DFT results

## CoNi2Hg (space group P4/mmm)
DFT-PBEsol results
DOS near EF (about ±0.2 eV): 1.072 states/eV per atom
mean Fermi velocity ⟨vF⟩: 2.534 10⁵ m/s
spin polarisation in the vicinity of the Fermi level: -66.49 %
G_VRH: 53.06 GPa
Young's modulus (Voigt–Reuss–Hill average): 144.4 GPa
stiffness matrix element C11: 249.5 GPa

## TeS (space group P63mc)
TM results
atomic volume: 38.1 Å3/atom

## ThSF2 (space group Pmmn)
DFT-PBEsol results
remark: doubtful
me*: 1.72 m_0

## zinc hexafluorotitanate (space group Fm-3m)
DFT-r2SCAN results
theoretical smallest valence-to-conduction band gap at the same k-point: 4.647 eV

## La3Al15Ti5O37 (space group Cc)
DFT (LDA) results
remark: doubtful: it includes the strain energy of another functional's geometry
heat of formation: -3.41 eV/atom

## Nb5Se2 (space group I4/mmm)
optB88-vdW results
heat of formation: -0.43 eV/atom

## NbNi2Rh3Al2 (space group P3m1), on the lattice of NbNi2Cu3Al2
vdW-DF-cx results
DOS near EF (about ±0.2 eV): 0.689 states/eV per atom

## Co2Pd3Ni3 (space group Pmmm)
DFT-PBEsol results
frequency of the lowest Γ-point optical mode (negative values denote imaginary frequencies): 126.3 cm-1

## HgSnSTe (space group P4/mmm), under 2 GPa pressure
revTPSS results
DOS near EF (about ±0.2 eV): 0.242 states/eV per atom
mean Fermi velocity ⟨vF⟩: 8.074 10⁵ m/s

## Co4Ag3 (space group R-3m)
SevenNet-l3i5 (machine-learned potential) results
frequency of the lowest Γ-point optical mode (negative values denote imaginary frequencies): 42.23 cm-1

## Hf5VC6 (space group C2/m)
DFT-PBEsol results
DOS near EF (about ±0.4 eV): 0.273 states/eV per atom

## Rb2PbSe2O8 (space group R-3m)
DFT-HSE06 results
stiffness matrix element C33: 61.50 GPa
stiffness matrix element C44: 16.90 GPa
Poisson's ratio (Voigt–Reuss–Hill average): 0.301
vL (polycrystal): 3.387 km s⁻¹
transverse acoustic velocity vT in polycrystalline form: 1.807 km s⁻¹
Debye temperature from elastic constants: 234.9 K

## L12 VPd3, biaxial ε∥ = +1%, (001) plane
WC results
theoretical Eg: 0.00 eV

## W3SeS (space group Cmcm), on the lattice of Nb3SeS
BEEF-vdW results
remark: doubtful
DOS near EF (about ±0.2 eV): 0.951 states/eV per atom

## PdNi12Ag3 (space group P4/mmm)
PBEsol+DMFT results
largest local d moment surviving at long times in the paramagnet: 0.412 μ_B
maximum instantaneous local moment of a d shell: 1.029 μ_B
quasi-particle mass in units of the bare band mass: 2.734

## HfZrSn2O8 (space group Pm)
SevenNet-l3i5 (machine-learned potential) results
G_VRH: 47.92 GPa
Young's modulus (Voigt–Reuss–Hill average): 127.9 GPa
Poisson's ratio (Voigt–Reuss–Hill average): 0.335
vL (polycrystal): 5.168 km s⁻¹
transverse acoustic velocity vT in polycrystalline form: 2.577 km s⁻¹
Debye temperature from elastic constants: 374.2 K

## GaB3N4 (space group Imm2), under 8 GPa pressure
DFT (LDA) results
me*: 0.36 m_0

## LuAu2 (space group P6/mmm), +1.2% [0001] uniaxial strain
DFT-HSE06 results
DOS near EF (about ±0.2 eV): 0.500 states/eV per atom
mean Fermi velocity ⟨vF⟩: 7.052 10⁵ m/s

## Cd2InVAs4 (space group I-4)
PBEsol+DMFT results
theoretical Eg: 0.00 eV

## MoPt3 (space group Pmmm)
DFT-HSE06 results
DOS near EF (about ±0.2 eV): 0.537 states/eV per atom
mean Fermi velocity ⟨vF⟩: 6.843 10⁵ m/s
G_VRH: 137.7 GPa
Young's modulus (Voigt–Reuss–Hill average): 357.7 GPa
energy difference ΔE with respect to the Pmmn phase: 27.59 meV/atom
Poisson's ratio (Voigt–Reuss–Hill average): 0.299

## MnAu3Mg (space group P21/m)
DFT-r2SCAN results
DOS near EF (about ±0.2 eV): 0.350 states/eV per atom
spin polarisation in the vicinity of the Fermi level: -18.48 %
largest local magnetic moment (spin contribution): 4.292 μ_B

## Co3CuNi4 (space group Cm), biaxial ε∥ = +3%, (001) plane
DFT-PBEsol results
DOS near EF (about ±0.2 eV): 1.194 states/eV per atom
spin polarisation in the vicinity of the Fermi level: -72.25 %
largest local magnetic moment (spin contribution): 1.761 μ_B
ΔE vs. the undeformed cell: 24.51 meV/atom
avg. in-plane stress (+ = tension): 11.68 GPa

## InGaSSe (space group R3m), biaxial ε∥ = +1.6%, (0001) plane
r²SCAN+D3(BJ) results
ΔE vs. the undeformed cell: 4.262 meV/atom
avg. in-plane stress (+ = tension): 1.641 GPa

## K2MnGeF6 (space group R-3)
PBEsol+U+SOC results
largest local magnetic moment (spin contribution): 4.693 μ_B
largest magnitude of the atomic orbital moment μL: 0.002 μ_B

## PbCdSnTe3 (space group P3m1), biaxial ε∥ = +2.4%, (0001) plane
PET-OMat-S (machine-learned potential) results
ΔE vs. the undeformed cell: 5.722 meV/atom
avg. in-plane stress (+ = tension): 1.184 GPa

## Ga2NP (space group Pmn21)
DFT-r2SCAN results
bulk elastic modulus: 121 GPa

## neptunium diarsenide (space group P4/nmm)
DFT-r2SCAN results
atomic volume: 21.8 Å3/atom
expt.: volume = 20.95 Å³/atom (diffraction)

## NiGe2 (space group Cmce), +1% biaxial strain in the (010) plane
DFT-r2SCAN results
DOS near EF (about ±0.4 eV): 0.359 states/eV per atom
avg. in-plane stress (+ = tension): 2.294 GPa

## Mg3Pd4Sn2 (space group P-3m1)
PET-MAD-S 1.6 (machine-learned potential) results
G_VRH: 30.69 GPa
Young's modulus (Voigt–Reuss–Hill average): 83.18 GPa
stiffness matrix element C11: 174.8 GPa
stiffness matrix element C12: 70.32 GPa
stiffness matrix element C13: 50.39 GPa
stiffness matrix element C33: 170.1 GPa

## Cu5PdNi2 (space group I4/mmm)
SevenNet-l3i5 (machine-learned potential) results
bulk elastic modulus: 169 GPa

## MnFeCoNi9 (space group P4mm)
PET-OMat-S (machine-learned potential) results
stiffness matrix element C44: 131.2 GPa
Poisson's ratio (Voigt–Reuss–Hill average): 0.275
vL (polycrystal): 5.839 km s⁻¹
transverse acoustic velocity vT in polycrystalline form: 3.253 km s⁻¹
Debye temperature from elastic constants: 484.3 K

## zinc disulfate (space group P-1)
DFT-r2SCAN results
remark: doubtful: it includes the strain energy of another functional's geometry
heat of formation: -1.48 eV/atom